Simulation summary

PBEsol+D3(BJ) predicts that a tetragonal Al2GaAsSb2(100) slab in I-4m2 (4.2 Å slab) has an electron affinity of 3.78 eV.
HSE06 hybrid DFT gives a tetragonal CuPd2Hf(110) slab in P4/mmm (9.4 Å slab) (remark: doubtful: it includes the strain energy of another functional's geometry) a surface energy of 1.52 J/m².
HSE06 hybrid DFT predicts that AuAlS2 in P2/c has a calculated smallest direct gap of 2.205 eV.
DD-PBE0 gives orthorhombic Ta6BaO16 in Amm2 a calculated widest gap near the Fermi level of 4.058 eV and a calculated gap between filled and empty levels of 4.058 eV.
HSE06 hybrid DFT predicts that stannite ZnCu2GeSe4 in I-42m has a calculated gap between filled and empty levels of 0.891 eV.
DFT (PBEsol) predicts that rhombohedral PbZnF6 in R-3 has a volume of 14.3 Å³ per atom. As measured, it has a volume of 13.86 Å³/atom (diffraction).
r2SCAN meta-GGA gives A15 Zr3Au in Pm-3n a density of states within about 0.4 eV of the Fermi level of 0.945 states/eV per atom.
DFT (PBEsol) predicts that a hexagonal PtYP(11-20) slab in P-6m2 (12.2 Å slab) has a density of states within about 0.2 eV of the Fermi level of 0.382 states/eV per atom.
HSE06 hybrid DFT predicts that the neutral H interstitial in hexagonal Al2RhZr6 in P-62m (27-atom cell, μi = μi(pure element)) (remark: doubtful: it includes the strain energy of another functional's geometry) has a defect formation energy of -0.89 eV.
rev-vdW-DF2 gives a freestanding sheet of monoclinic SnNbSe4 in C2/m (2L) a density of states within about 0.2 eV of the Fermi level of 0.453 states/eV per atom.
HSE06 hybrid DFT predicts that O substituting for N (next to 2 In and 4 Sc) in orthorhombic In3Sc2YN6 in Pmmm (1 out of 12) has a calculated widest gap near the Fermi level of 0.897 eV and a calculated gap between filled and empty levels of 0.000 eV.
HISS+SOC predicts that a freestanding sheet of hexagonal PbAt2 in P6_3mc (1L) has a calculated smallest direct gap of 1.627 eV.
BEEF-vdW gives Co substituting for Ni in monoclinic NiFeSe4 in C2/m (1 out of 6) a density of states within about 0.4 eV of the Fermi level of 0.729 states/eV per atom, a spin polarisation near the Fermi level of -40.19 %, a net spin moment of the cell of 8.831 μB and a largest spin moment on one atom of 1.620 μB.
HSE06 hybrid DFT gives a trigonal ZrHf2C2N(11-20) slab in P-3m1 (4.9 Å slab) (remark: doubtful: it includes the strain energy of another functional's geometry) a surface energy of 3.77 J/m².
PET-OMAD-S (machine-learned potential) predicts that a rhombohedral Li2KAsBr6(11-20) slab in R-3 (10.0 Å slab) has a surface energy of 0.16 J/m².
DFT (PBEsol) gives a monoclinic Ni3Ge4(001) slab in C2/m (14.0 Å slab) a surface energy of 1.38 J/m².
DFT (PBEsol) predicts that rhombohedral Sc2SbTe in R-3m has a lowest optical phonon at the zone centre (negative if imaginary) of 119.9 cm⁻¹.
HSE06 hybrid DFT predicts that monoclinic Pd4Sr2As3 in C2 has a density of states within about 0.4 eV of the Fermi level of 0.293 states/eV per atom.
MACE-MPA-0 (machine-learned potential) predicts that a trigonal Zn3NiRh2(10-10) slab in P-3m1 (10.8 Å slab) has a surface energy of 1.76 J/m².
DFT (PBEsol) predicts that Ag2ZnIn in I4/mmm has a density of states within about 0.2 eV of the Fermi level of 0.276 states/eV per atom, a mean Fermi velocity of 11.02 10⁵ m/s, a shear modulus (Hill average) of 18.64 GPa, a Young's modulus (Hill average) of 52.44 GPa, an elastic constant C11 of 108.2 GPa and an elastic constant C12 of 89.97 GPa.
HSE06 hybrid DFT gives a rhombohedral ScYSe2(11-20) slab in R3m (5.7 Å slab) (remark: doubtful: it includes the strain energy of another functional's geometry) a surface energy of 0.95 J/m².
HISS predicts that BaMg2P2O8 in P-3 has a calculated band gap of 7.58 eV.
PET-OMAD-S (machine-learned potential) gives a neutral S vacancy (site 3 of 5) in monoclinic SnPb5S5Se in Pm (24-atom cell, μi = μi(pure element)) a defect formation energy of 2.05 eV.
DFT (PBEsol) gives a neutral Mn vacancy in a sheet of CrMnSe4 (36-atom cell) a density of states within about 0.4 eV of the Fermi level of 0.513 states/eV per atom, a spin polarisation near the Fermi level of 47.86 %, a net spin moment of the cell of 24.74 μB and a largest spin moment on one atom of 2.858 μB.
r2SCAN+rVV10 predicts that a tetragonal GaPtSi(101) slab in P4/nmm (10.1 Å slab) has a work function of 4.91 eV.
TM gives T′-Ni3La4O8 a density of states within about 0.4 eV of the Fermi level of 0.244 states/eV per atom.
r2SCAN meta-GGA predicts that Bi substituting for Si in tetragonal WSi in P4/nmm (1 out of 16) has a density of states within about 0.4 eV of the Fermi level of 0.281 states/eV per atom.
r2SCAN meta-GGA gives the (110) surface of Pb2SeTe in P2/m (3.8 Å film) an ionization potential of 4.30 eV.
TM predicts that a cubic Zn2AgPd(110) slab in Fm-3m (10.8 Å slab) has a calculated band gap of 0.00 eV.
MACE-MPA-0 (machine-learned potential) gives Pt substituting for Rh in cubic Pd7Rh in Fm-3m (1 out of 4) a substitution energy of -0.38 eV.
MS-B86bl predicts that monoclinic BiRaO2I in C2/c has a calculated widest gap near the Fermi level of 3.044 eV and a calculated gap between filled and empty levels of 3.044 eV.
B3PW91 predicts that rhombohedral Sb2Se2Te in R-3m has a calculated widest gap near the Fermi level of 1.096 eV and a calculated gap between filled and empty levels of 1.096 eV.